[r2SCAN+rVV10] wülfingite (Zn(OH)2): volume = 10.3 Å³/atom; vs experiment: volume 10.65 Å³/atom (50 K, diffraction)
[a photovoltaic cell's simulation (drift-diffusion, with HSE06's gap and AMSET on r2SCAN's bands)] monoclinic TeSe2 (C2): cell efficiency under the laser at 520 nm = 24.1 %, fill factor under the laser at 520 nm = 79 %, short-circuit current per watt under the laser at 520 nm = 419 mA/W, open-circuit voltage under the laser at 520 nm = 0.73 V
[evGW0 from r2SCAN] triclinic Hf3SnO8 (P1): least direct gap by evGW0 = 6.04 eV
[r²SCAN] tetragonal PrMn2Si2C (P4/mmm) (remark: 4f moments left out): largest atomic moment = 2.42 μB, magnetisation = 0.00 T, size of the spin polarisation at Fermi level = 0.00 %, lead of parallel spins over the best other order = -44 meV per magnetic atom
[r²SCAN] rhombohedral Zr3Co8Cu (R3m): volume = 13.4 Å³/atom
[r²SCAN] cubic WRu2Zn (Fm-3m), (221) slab: work function = 4.54 eV
[derived from r2SCAN and from diffusion Monte Carlo on cohesion (with LDA's fixed nodes)] orthorhombic YAlO3 (Pnma): cohesive energy per volume by diffusion Monte Carlo = 0.677 eV/Å³
[HSE06] HgCd7Te8 (F-43m): computed band gap = 1.28 eV